Calculated properties

Compound	Space group	System	Theory	Remark	Result	lab value
NaRbSe	P4/nmm, tetragonal	(100) slab, film thickness 12.0 Å	PET-OMAD-S (machine-learned potential)	-	surface energy 0.4 J m-2	-
3R-AlAgO2	-	Hg-for-Ag substitution, 1 in every 7 substituted	HSE06	-	calculated largest Eg near the Fermi energy 1.382 eV; calculated occupied-unoccupied gap 0.000 eV	undoped AlAgO2 (3-layer polytype, R-3m): band gap 3.2 eV (powder, diffuse reflectance)
Cs4Zn3CdAs4	I-42m	-	PET-OMAD-S (machine-learned potential)	-	B0 22 GPa	-
InAgPtSc	F-43m, cubic	(110) slab, film thickness 4.7 Å	HSE06	doubtful: it includes the strain energy of another functional's geometry	surface energy 1.1 J m-2	-
ordered In0.5Ga0.5S0.5Se0.5	Pmn21, orthorhombic	(100) slab, film thickness 5.8 Å	HLE16	-	E_vac − E_VBM 6.6 eV	-
YB2C	Pbam, orthorhombic	S-for-B substitution (next to 1 B and 2 C), 1 in every 16 substituted	HSE06	-	density of states within about 0.4 eV of the Fermi energy 0.174 states/eV per atom	-
Ag5Au5Ba2	Pmmm, orthorhombic	Cs-for-Ba substitution (next to 12 Ag and 6 Au), 1 in every 4 substituted	SevenNet-0 (machine-learned potential)	-	ΔE_sub 1.8 eV	-
Ni3RuSi4	R3, rhombohedral	neutral vacancy on the Si sublattice (next to 6 Ni, 1 Ru and 6 Si), periodic cell with 32 atoms	r2SCAN	-	density of states within about 0.4 eV of the Fermi energy 0.287 states/eV per atom	-
MgZn3C4N8	R-3m	-	PET-OMat-S (machine-learned potential)	-	Voigt–Reuss–Hill shear modulus 30.29 GPa; E_VRH 82.32 GPa; elastic stiffness constant C11 126.1 GPa; elastic stiffness constant C12 48.78 GPa; elastic stiffness constant C13 66.97 GPa; elastic stiffness constant C33 356.9 GPa	-
Rh3ScB4	P63/m, hexagonal	-	mBEEF	-	density of states within about 0.4 eV of the Fermi energy 0.172 states/eV per atom	-
Föppl-structure LiO	-	Au-for-Li substitution (site 2 of 2), 2.78% Au-doped	HSE06	-	calculated largest Eg near the Fermi energy 4.192 eV; calculated occupied-unoccupied gap 4.192 eV	undoped LiO (P63/mmc): optical gap 3.0 eV (powder, 295 K, UV/Vis diffuse reflectance)
N2S3Cl2	-	As-for-S substitution (site 3 of 3) in a sheet, 1 in every 15 substituted	LDA	doubtful	E_vac − E_VBM 5.3 eV	-
Ba2BiNbO6	C2/m	-	PBEsol	doubtful	hole effective mass mh* harmonically averaged over directions 0.398 mₑ	-
Ag6TeO8	R-3, rhombohedral	-	PBEsol	-	density of states within about 0.4 eV of the Fermi energy 0.362 states/eV per atom	-
Ti3Hf4CN6	R3m, rhombohedral	Sn-for-Ti substitution (site 1 of 3), 8.33% Sn-doped	r2SCAN+rVV10	-	density of states within about 0.4 eV of the Fermi energy 0.328 states/eV per atom	-
GaCrInF6	C2, monoclinic	neutral vacancy on the F sublattice (site 1 of 3), periodic cell with 27 atoms	DD-r2SCANH	-	calculated largest Eg near the Fermi energy 4.649 eV; calculated occupied-unoccupied gap 4.649 eV; total spin magnetic moment of the cell 11 μ_B; largest local magnetic moment (spin contribution) 3.394 μ_B	-
CoCNO2H5Cl2	C2/c, monoclinic	neutral vacancy on the Co sublattice, periodic cell with 48 atoms	r2SCAN+rVV10	-	total spin magnetic moment of the cell 11 μ_B; largest local magnetic moment (spin contribution) 2.924 μ_B	-
ZnZr2Y	P4mm, tetragonal	neutral vacancy on the Zn sublattice, 32-atom host supercell, chemical potentials taken from the elemental phases	SevenNet-l3i5 (machine-learned potential)	-	energy of formation 1.1 eV	-
3R-TiLiS2	-	neutral Li-on-Ti antisite, periodic cell with 52 atoms	r2SCAN+rVV10	-	density of states within about 0.4 eV of the Fermi energy 0.435 states/eV per atom	-
Al3NiCoRh	P4mm, tetragonal	(110) slab, film thickness 4.1 Å	PBEsol	-	average nearest-neighbor distance ⟨dNN⟩ 2.453 angstrom; slab thickness between the outermost nuclei 2.237 angstrom; shortest interatomic distance d_min 2.428 angstrom	-
PtSn3S6Se2	P3m1, trigonal	neutral Pt-on-S antisite (site 2 of 6), 36-atom host supercell, chemical potentials taken from the elemental phases	r2SCAN	doubtful: it includes the strain energy of another functional's geometry	energy of formation 1.3 eV	-
Zr4InSiC2	P-6m2	neutral Si-on-In antisite, 32-atom cell, from the pure elements	PET-OMat-S (machine-learned potential)	-	energy of formation 0.2 eV	-
KYRuH6	F-43m	neutral Y vacancy, 72-atom cell, from the pure elements	vdW-DF2	doubtful: it includes the strain energy of another functional's geometry	energy of formation 6.5 eV	-
AlCoF6	R-3, rhombohedral	Hg-for-Al substitution, 1 in every 4 substituted	r2SCAN	doubtful: two programs disagree under PBEsol	unit-cell edge length a 4.913 angstrom	-